Calculated properties

At the r²SCAN+rVV10 level, Ag₂HgBr₄ (Fd3̄m) shows a cell volume per atom of 28 Å^3/atom.
At the r2SCAN meta-GGA level, EuTh(BO₃)₂ (R3̄) shows a mass per unit volume of 6.05 g cm⁻³, an E_compound − E_competing phases of 54 meV atom⁻¹ and a cohesive energy Ec of 6.97 eV/atom.
At the r2SCAN meta-GGA level, BaPdF₄ (P4₂/mmc) shows a mass per unit volume of 4.37 g cm⁻³, an E_compound − E_competing phases of 50 meV atom⁻¹ and a cohesive energy Ec of 4.38 eV/atom. In experiments on BaPdF4 (KBrF4 type, I4/mcm), the density is 5.16 g/cm³ (X-ray).
According to r²SCAN+U, PbCrF₄ (P4/mbm) has a cell volume per atom of 15 Å^3/atom.
According to r2SCAN meta-GGA, TiNiAs (P6₃mc) has a bulk modulus B of 144 GPa.
At the r2SCAN meta-GGA level, Sc₂Mo₂AlC₃ (P6₃/mmc) shows a cell volume per atom of 13 Å^3/atom.
At the r²SCAN+rVV10 level, Co₃Ni₂Rh (C2/m) shows a total magnetic moment per atom of 1.3 μ_B/atom.
At the HSE06 hybrid DFT level, MnFe₂O₄ (Cmcm) shows a formation energy of -1.8 eV/atom. When MnFe2O4 (Fd-3m) is measured, the formation enthalpy is -1229 kJ/mol (298 K).
At the r²SCAN+U level, K₂CoFe₂O₆ (C222) shows a cell volume per atom of 17 Å^3/atom.
According to a fit to the RPA's screening (on r²SCAN's bands), Na₂BaSe₂ (P3̄m1) has a screening parameter μ of 1.12 Å⁻¹.
According to r2SCAN meta-GGA, Lu₃YAc₄O₁₂ (P1̄) has a formation energy of -3.8 eV/atom.
At the r2SCAN meta-GGA level, MgSnN₂ (P4₁2₁2) shows a calculated band gap of 1.6 eV. Experimentally, MgSnN2 (alloy, Fm-3m) has a band gap of 2.3 eV.